Calculated properties

We ran DFT (PBEsol) on Al₂NaKTe₄ (#97) (+3% axial strain along [001] at fixed cross-section) and found that its lowest q = 0 optical phonon frequency ν_opt (minus sign if imaginary) is 46.54 cm⁻¹.

When CaF2-type nickel disilicide is calculated with DFT (PBE) (remark: without LO-TO splitting), the highest-frequency Γ mode without LO–TO splitting is 318 cm⁻¹.

We ran MACE-MPA-0 (machine-learned potential) on BaCaNb2O6 (Pmm2) (remark: without LO-TO splitting) and found that its highest-frequency Γ mode without LO–TO splitting is 588 cm⁻¹.

We ran DFT (PBE) on CuAg₃I₄ (#215) (biaxially strained by +2.4% in the (110) plane, cell otherwise fixed) and found that its me* is 0.17 mₑ.

When Fe3Si (Pm-3m) is calculated with DFT (PBE) (remark: without LO-TO splitting), the highest-frequency Γ mode without LO–TO splitting is 335 cm⁻¹.

We ran LAK on L10 iron platinum (#123) and found that its net magnetization is 1.82 μB/atom. When FePt (P4/mmm) is measured, the net moment is 1.7 μB/atom.

We ran r2SCAN meta-GGA on Co2ZrSi2 (I4/mmm) (-3% biaxial strain in the (001) plane) and found that its N(EF) is 0.390 states/eV per atom.

When MoIrLi₂O₆ (#146) is calculated with PET-OMat-S (machine-learned potential), the lowest q = 0 optical phonon frequency ν_opt (minus sign if imaginary) is 140.1 cm⁻¹.

When Pb₃S₂Se (#139) (uniaxial strain ε = +1% along [001]) is calculated with r2SCAN meta-GGA, the unit-cell parameter a is 4.272 Å, the lattice parameter c is 18.30 Å, the ρ is 7.603 g/cm3, the mean nearest-neighbour distance is 2.993 Å, the shortest center-to-vertex distance in the Se coordination polyhedron is 3.021 Å and the longest Se bond length in the first coordination shell is 3.112 Å.

When Cu₄Na₂S₃ (#12) (under biaxial strain of +1.2% in the (010) plane) is calculated with r2SCAN meta-GGA, the unit-cell parameter a is 16.16 Å, the b lattice parameter is 3.771 Å, the lattice parameter c is 10.32 Å, the ρ is 4.397 g/cm3, the mean nearest-neighbour distance is 2.414 Å and the shortest center-to-vertex distance in the Cu coordination polyhedron is 2.255 Å. In the lab, Cu4Na2S3 (C2/m) shows a = 15.63, b = 3.86, c = 10.33 Å (diffraction, on the paper's own axes). In the lab, unstrained Cu4Na2S3 (Ag4K2S3 type, C2/m) shows a density of 4.45 g/cm³ (single crystal, directly measured density).

We ran LAK on YSc₄N₅ (#139) (+1% axial strain along [001] at fixed cross-section) and found that its calculated Eg is 0.49 eV.

When NiHfSi₂ (#51) (P = 12 GPa) is calculated with DFT (PBEsol), the density of states within about 0.2 eV of the Fermi energy is 0.489 states/eV per atom.

We ran DFT (PBEsol) on AlInPAs (#160) (under biaxial strain of +1% in the (101̄0) plane) and found that its energy difference ΔE with respect to the unstrained lattice is 1.915 meV per atom and its avg. in-plane stress (+ = tension) is 1.286 GPa.

When LaGe₂TaO₆ (#12) is calculated with HSE06@PBE, the calculated Eg is 3.08 eV.

We ran SevenNet-l3i5 (machine-learned potential) on Co₃IrGeSi₃ (#146) (P = 1.5 GPa) and found that its lowest q = 0 optical phonon frequency ν_opt (minus sign if imaginary) is 90.77 cm⁻¹.

We ran MACE-MPA-0 (machine-learned potential) on Zn₅Mg₃O₈ (#6) (uniaxial strain ε = +1% along [001]) and found that its cell volume per atom is 12.3 Å³/atom.